Task: estimate the r2SCAN result for trigonal AgTaTeO6 (#163) (at 300 kelvin).
Answer: κ_lat 2.2 W m⁻¹ K⁻¹, isotopically pure κ_ph 2.2 W m⁻¹ K⁻¹, lattice thermal conductivity including grain-boundary scattering (100 nm grains) 2.0 W m⁻¹ K⁻¹, thermal diffusivity of the lattice 0.97 mm²/s, ρc_v 2.28 MJ/(m³ K) and heat-capacity-weighted anharmonic linewidth-to-frequency ratio in percent 2.8

Task: estimate the r2SCAN+U+rVV10 result for triclinic NiRh2F12 (#2).
Answer: ΔH_f -1.70 eV per atom

Q: What does r2SCAN give for triclinic AgSiF6 (#2) (at 300 kelvin)?
A: The intragranular κ_lat along the a axis (grain size 100 nm) is 3.1 W m⁻¹ K⁻¹, the lattice thermal conductivity along the b axis within a single 100 nm grain is 2.2 W m⁻¹ K⁻¹ and the lattice thermal conductivity along the c axis within a single 100 nm grain is 3.5 W m⁻¹ K⁻¹.

Q: What does r2SCAN give for Y2O2Te (Fddd) (at 600 K)?
A: The κ_lat is 2.5 W m⁻¹ K⁻¹, the isotopically pure κ_ph is 2.5 W m⁻¹ K⁻¹, the lattice thermal conductivity including grain-boundary scattering (100 nm grains) is 2.1 W m⁻¹ K⁻¹, the thermal diffusivity of the lattice is 1.2 mm²/s, the ρc_v is 2.11 MJ/(m³ K) and the heat-capacity-weighted anharmonic linewidth-to-frequency ratio in percent is 3.9.

Q: What does r2SCAN+SOC give for hole carriers in rhombohedral UO2F2 (uranyl fluoride) (#166)?
A: The peak relaxation-time-normalized power factor at 300 K is 7.6 ×10¹⁰ W/(m K² s), the peak relaxation-time-normalized power factor at 600 K is 18 ×10¹⁰ W/(m K² s) and the peak relaxation-time-normalized power factor at 900 K is 23 ×10¹⁰ W/(m K² s).

Task: estimate the r2SCAN result for β-quartz-type aluminum phosphate (remark: has imaginary modes).
Answer: optical permittivity ε_opt 2.20, optical refractive index 1.48, Δn 0.006, reflectance R (hν < E_g) 0.038, electronic polarizability 5.81 Å³ per formula unit and highest infrared-active longitudinal optical mode frequency 1272 1/cm
In the lab, AlPO4 (P3221) shows an electronic permittivity of 2.35 (along c, optical value quoted from Weber's handbook). In the lab, AlPO4 (berlinite, hexagonal, P3121) shows a refractive index of 1.529 (at 589 nm).

Task: estimate the r2SCAN result for rhombohedral In3SnO6 (#148).
Answer: average In vibrational frequency ω_av 153 1/cm, average Sn vibrational frequency ω_av 194 1/cm and average O vibrational frequency ω_av 370 1/cm

Task: estimate the r2SCAN result for trigonal SrCd2P2 (#164) (at 300 kelvin).
Answer: wavenumber below which vibrational modes carry 50% of the heat current 48 1/cm and wavenumber below which vibrational modes carry 90% of the heat current 97 1/cm

Task: estimate the r2SCAN+SOC result for electrons in the conduction band of monoclinic Ge3F8 (#14).
Answer: peak relaxation-time-normalized power factor at 300 K 17 ×10¹⁰ W/(m K² s), peak relaxation-time-normalized power factor at 600 K 34 ×10¹⁰ W/(m K² s) and peak relaxation-time-normalized power factor at 900 K 42 ×10¹⁰ W/(m K² s)

Q: What does r2SCAN+SOC give for hexagonal K5AuP2 (#194) (remark: The undoped crystal's own electrons and holes change the coefficient by 10 μV/K or more up to 10¹⁸ per cm³ at 600 K and up to 10¹⁹ at 900 K, and the second set's often at heavier doping and lower temperature too. Those values, of which some even have their sign reversed, hang on the gap, and on giving electrons and holes the same relaxation time. r2SCAN usually makes a gap too narrow. HSE06 gives these bands a gap of 1.23 eV)?
A: The carrier concentration n = p in the undoped material at 600 K is 2.9e+16 cm^-3 and the carrier concentration n = p in the undoped material at 900 K is 9e+17 cm^-3.

Q: What does r2SCAN give for CaSnO3 (Pnma) (at 300 K)?
A: The κ_lat is 6.8 W m⁻¹ K⁻¹, the isotopically pure κ_ph is 6.8 W m⁻¹ K⁻¹, the lattice thermal conductivity including grain-boundary scattering (100 nm grains) is 4.7 W m⁻¹ K⁻¹, the thermal diffusivity of the lattice is 2.6 mm²/s, the ρc_v is 2.64 MJ/(m³ K) and the heat-capacity-weighted anharmonic linewidth-to-frequency ratio in percent is 2.0.
In the lab, it shows a thermal conductivity of 0.0302 W/(cm K) (317.9 K, specimen density 5.08 g/cm3, 0.57% water absorption, second run).

Q: What does r2SCAN+rVV10 give for wurtzite indium arsenide (at 600 kelvin)?
A: The lattice thermal conductivity along the a axis is 9.2 W m⁻¹ K⁻¹, the lattice thermal conductivity along the b axis is 9.2 W m⁻¹ K⁻¹ and the LTC along the c-axis is 9.7 W m⁻¹ K⁻¹.